{"compound": "orthorhombic chromium tantalate (CrTaO4)", "space_group": "Cmmm, no. 65", "system": "biaxially strained by -2% in the (001) plane", "experiment": "unstrained CrTaO4 (alloy, P42/mnm): band gap 2.82 eV (UV-vis diffuse reflectance)", "method": "HSE", "remark": "doubtful: the step to a band edge, which was taken from another method's bands, may not hold here", "calculated bandgap [eV]": 2.32}
{"compound": "tetragonal tungsten trioxide", "space_group": "P4/nmm, no. 129", "experiment": "volume 13.83 Å³/atom (diffraction)", "method": "MACE-MPA-0 (machine-learned potential)", "mean atomic volume [Å3/atom]": 14.5}
{"compound": "tetragonal Na2Zn2CS", "space_group": "P4mm, no. 99", "method": "LAK", "electron effective mass [mₑ]": 0.20}
{"compound": "monoclinic Sc5AlN6", "space_group": "P2/m, no. 10", "method": "SevenNet-l3i5+D3(BJ) (machine-learned potential)", "mean atomic volume [Å3/atom]": 10.8}
{"compound": "orthorhombic TiMo2", "space_group": "Fmmm, no. 69", "system": "+1% strain applied along the [010] axis", "method": "GGA-PBE", "a [angstrom]": 3.145, "b-axis lattice constant [angstrom]": 4.615, "unit cell dimension c [angstrom]": 13.21, "D_calc [g cm⁻³]": 8.304, "mean nearest-neighbor separation [angstrom]": 2.686, "shortest Ti nearest-neighbour distance [angstrom]": 2.727}
{"compound": "hexagonal silicon carbide (SiC)", "space_group": "P6_3mc, no. 186", "system": "biaxially strained by -0.8% in the (0001) plane", "method": "GGA-PBE", "E_strained − E_unstrained [meV/atom]": 2.522, "mean in-plane stress (negative in compression) [GPa]": -4.799}
{"compound": "antifluorite Li2Te", "space_group": "Fm-3m", "system": "at 1 GPa", "method": "GGA-PBEsol", "calculated direct gap Eg,dir [eV]": 3.289}
{"compound": "Co2Si", "space_group": "Pnma", "method": "GGA-PBEsol", "net spin moment [μ_B/atom]": 0.15}
{"compound": "SrZnOTe", "space_group": "Cmcm", "method": "GGA-PBEsol", "remark": "without LO-TO splitting", "ω_max(Γ) [cm-1]": 625}
{"compound": "trigonal ordered PbGe0.5Sn0.5", "space_group": "P3m1, no. 156", "method": "GGA-PBEsol", "E_f [eV per atom]": 0.29}
{"compound": "PdAuSn6Bi2", "space_group": "C2", "method": "GGA-PBEsol", "D_calc [g cm⁻³]": 9.429, "mean nearest-neighbor separation [angstrom]": 2.819, "a [angstrom]": 6.551, "b-axis lattice constant [angstrom]": 11.83, "unit cell dimension c [angstrom]": 6.517, "β angle of the conventional unit cell [degrees]": 90.11}
{"compound": "hexagonal nickel selenide", "space_group": "P6_3/mmc, no. 194", "system": "biaxially strained by -2% in the (11-20) plane", "method": "LDA", "out-of-plane strain ε⊥ for the (11-20) orientation [%]": 2.488}